DFT results

## CoP3 (space group Im-3)
OFR2 results
formation enthalpy: -0.56 eV atom⁻¹
measured: formation enthalpy = -65 kcal/mol (298 K)

## CsMnBr3 (space group P63/mmc)
PBE results
cell parameter a: 7.829 Å
unit-cell parameter c: 6.514 Å
measured: a = 7.618, c = 6.519 Å (diffraction)

## millerite (NiS) (space group #160)
PBE results
volume per atom: 13.9 Å³ per atom
measured: volume = 14.02 Å³/atom (diffraction)

## Heusler Ru2MnGa (space group #225)
PBEsol results
remark: in its own antiferromagnetic order
magnetization M: 0.00 μB/atom

## perovskite KMgF3 (space group #221)
r2SCAN+rVV10 results
volume per atom: 12.4 Å³ per atom
measured: volume = 12.67 Å³/atom (diffraction)

## RbCaF3 (space group Pm-3m)
HSE06+D3 results
calculated VBM–CBM gap: 8.77 eV
measured: band gap = 10.8 eV (perovskite, impurity luminescence excitation spectrum)

## Ti2GeC MAX phase (space group #194)
r2SCAN+D3 results
cell parameter a: 3.066 Å
unit-cell parameter c: 12.849 Å
measured: a = 3.07, c = 12.93 Å (MAX phase)

## gray As (space group R-3m)
PBEsol results
cell parameter a: 3.781 Å
unit-cell parameter c: 10.134 Å
measured: a = 3.76, c = 10.555 Å (arsenic structure, 299 K, X-ray diffraction)

## wurtzite-stannite Cu2CdGeS4
LDA results
calculated smallest valence-to-conduction band separation at the same k-point: 0.49 eV
measured: band gap = 2.05 eV (orthorhombic wurtzite-like, quoted from earlier experiment)

## BaNd2Ti3O10 (space group #11)
revPBE results
cell parameter a: 7.815 Å
lattice parameter b: 7.703 Å
unit-cell parameter c: 14.668 Å
interaxial angle β: 97.53 °

## defect chalcopyrite ZnGa2Se4
revTPSS results
volume per atom: 24.1 Å³ per atom

## Rb4Ge(P2Se6)2 (space group #29)
vdW-DF2 results
cell parameter a: 14.672 Å
lattice parameter b: 7.513 Å
unit-cell parameter c: 25.267 Å
measured: a = 14.188, b = 7.357, c = 24.291 Å (293 K, diffraction, on the paper's own axes)

## β-Ti3Au
r2SCAN+D4 results
formation enthalpy: -0.39 eV atom⁻¹

## CrB-type YSi (space group Cmcm)
BEEF-vdW results
volume per atom: 21.6 Å³ per atom

## Heusler Mn2VAl (space group #225)
revPBE results
volume per atom: 12.5 Å³ per atom

## NaYTe4O10 (space group #133)
r2SCAN, corrected for spin-orbit coupling results
formation enthalpy: -1.68 eV atom⁻¹

## Heusler Pd2ZrAl
LDA results
formation enthalpy: -0.83 eV atom⁻¹

## Fe2(SeO3)3 (space group #176)
r2SCANh results
volume per atom: 14.2 Å³ per atom
measured: volume = 14.04 Å³/atom (293 K, diffraction)

## AuI (space group #138)
PBE results
formation enthalpy: -0.08 eV atom⁻¹
measured: formation enthalpy = 0 eV/atom (powder, 298.15 K, evaluated thermochemical table)

## BiCu3S3 (space group #19)
PBE0 results
calculated smallest valence-to-conduction band separation at the same k-point: 2.52 eV
measured: BiCu3S3 (P212121): smallest direct gap = 1.18 eV (film, 80 K, optical absorption onset)

## YAB (YAl3(BO3)4) (space group #155)
r2SCAN results
formation enthalpy: -3.08 eV atom⁻¹

## Pd2ZrSn (space group Fm-3m)
r2SCAN+D3 results
cell parameter a: 6.557 Å
measured: a = 6.561 Å (cubic MnCu2Al-type full Heusler, 300 K, powder XRD)

## Mo2S3 (space group #11)
HSE06 results
magnetization M: 0.07 μB/atom

## C15 CaAl2
r2SCAN+D4 results
formation enthalpy: -0.34 eV atom⁻¹
measured: formation enthalpy = -100 kJ/mol